Calculated properties

| crystal | space group | system | functional | remark | result | lab value |
|---|---|---|---|---|---|---|
| WSe2 doped to 10^20.35 cm⁻³ with niobium, grown at 800 °C in 10^−4 bar of hydrogen with the anion chemical potential a fraction 0.6 of the way from the anion-poor to the anion-rich limit, and subsequently annealed at 675 °C | - | - | VASP (PBEsol with hybrid band edges) | in holes, at the solubility limit | log₁₀(doping limit/cm⁻³) 20.59 | - |
| monoclinic bismuth tribromide (BiBr3) | #12 | - | optB86b-vdW | - | density ρ 5.26 g cm⁻³; ΔE vs. competing phases -298 meV per atom | BiBr3 (P21/c): density = 5.69 g/cm³ |
| orthorhombic NaBaAl4O6N | #33 | - | DFT (PBEsol) | - | calculated band gap 4.39 eV | - |
| full-Heusler Ru2VGe | - | (210)-oriented surface | learned potential, on a structure that it relaxed and DFT didn't | - | ΔE_ads of N* (MLFF energy, MLFF-optimised geometry) -0.84 eV; ΔE_ads of O* (MLFF energy, MLFF-optimised geometry) -0.98 eV; difference in adsorption energies Ead(N) − Ead(O) predicted by an ML potential on its own relaxed structures 0.14 eV | - |
| WS2 with 20% MoS2, doped with 10^20.56 cm⁻³ Ta, grown at 1100 °C with anion share 0.6 and 10^−4 bar of hydrogen, annealed at 675 °C | - | - | VASP (PBEsol with hybrid band edges) | hydrogen from H2 or its compound with the anion, whichever gives it the lower chemical potential; in holes, at the solubility limit | log₁₀(doping limit/cm⁻³) 20.58 | - |
| CsCl-type RhIn | - | - | r2SCAN+rVV10 | - | calculated band gap 0.00 eV | - |
| Gd2SnI2 | P-3m1 | - | r2SCAN+rVV10 | - | density ρ 6.34 g cm⁻³; ΔE vs. competing phases -19 meV per atom; E_coh per atom 4.27 eV per atom | - |
| tetragonal LaPd2Si2 | #139 | - | r2SCAN meta-GGA | - | density ρ 7.41 g cm⁻³; ΔE vs. competing phases -44 meV per atom; E_coh per atom 5.25 eV per atom; density of states at the Fermi level 0.46 per eV per atom | - |
| tetragonal HfNi2Si2 | #139 | (103)-oriented surface | r2SCAN meta-GGA | on (103), nearest to Ni | activation barrier Ea for H2(ads) dissociation calculated with the r2SCAN functional 0.37 eV; ETS(H2 dissociation, r²SCAN) -0.03 eV; dissociative chemisorption energy of H2 with fragments on neighbouring sites at the r²SCAN level -0.30 eV | - |
| Rb2PdAs2 | Cmcm | - | HSE06 hybrid DFT | - | calculated band gap 1.57 eV | - |
| calcium in a 250 nm film of Ga17In19N36 with a doping density of 1×10^17 cm^-3 | - | - | VASP (HSE06 on PBE+U geometries) | - | trap level above the valence band edge 0.5157 eV; common logarithm of the Shockley–Read–Hall recombination lifetime -8.41 s; open-circuit potential 1.09 V | - |
| nickeline (nickel arsenide) | - | (11-20)-oriented surface, no spin | DFT (PBE) | - | γ_surf 0.77 J/m² | - |
| monoclinic ThGe(PO4)2 | #7 | no spin | r2SCAN meta-GGA | - | volume per atom 12.9 Å³ per atom | - |
| K2ZrO2S | Cmcm | - | r2SCAN meta-GGA | - | volume per atom 21.8 Å³ per atom | - |
| BaBiO2I | Cmcm | - | r2SCAN+rVV10 | - | volume per atom 24.8 Å³ per atom | volume = 24.69 Å³/atom (diffraction) |
| TiBrCl | P-3m1 | no spin | HSE06+D3 | - | calculated smallest direct gap 1.48 eV; density ρ 4.62 g cm⁻³ | - |